lanthanum niobate (LaNbO4) in I4_1/a, (001) biaxial strain, ε = -0.8%; DFT-HSE06; calculated band gap: 5.90 eV; vs measured: unstrained LaNbO4 (monoclinic fergusonite, C2/c): band gap = 4.35 eV (powder, UV-vis diffuse reflectance)
AuBS2 in P2_1; DFT-PBEsol; calculated band gap: 0.75 eV
Ba10CaLa in I4/mmm, +2% biaxial strain parallel to (100), zero out-of-plane strain; DFT-HSE06; calculated band gap: 0.00 eV
V2WRh in P4/mmm, on the lattice of Ti2WRh; DFT-PBEsol; calculated band gap: 0.00 eV
BaSrMo2O8 in Pm, -1.6% biaxial strain in the (100) plane; DSH; calculated band gap: 7.64 eV; vs measured: BaSrMo2O8 (alloy, I41/a): band gap = 4.71 eV (nanostructure, UV-visible absorption)
Ta3TiW4 in Cmmm; HISS+SOC; calculated band gap: 0.00 eV
Ca6Al2N in C2/m; HSE12s; calculated band gap: 0.00 eV
InAlSb2 in P4/mmm; DFT-HSE06; calculated band gap: 0.00 eV